First-principles data

Formula; Space group; Theory; Result; observed
O'3-NaNiO2; -; revPBE+D3; "lattice constant a 5.383 Å; cell parameter along the b axis 2.842 Å; cell length c 5.538 Å; crystallographic angle β 110.83 °"; a = 5.319, b = 2.845, c = 5.583 Å (Rietveld refinement of powder X-ray and neutron diffraction, on the paper's own axes)
BaMgF4; Cmc21; LDA; "lattice constant a 4.042 Å; cell parameter along the b axis 14.153 Å; cell length c 5.713 Å"; a = 4.119, b = 14.463, c = 5.812 Å (10 K, synchrotron powder diffraction, on the paper's own axes)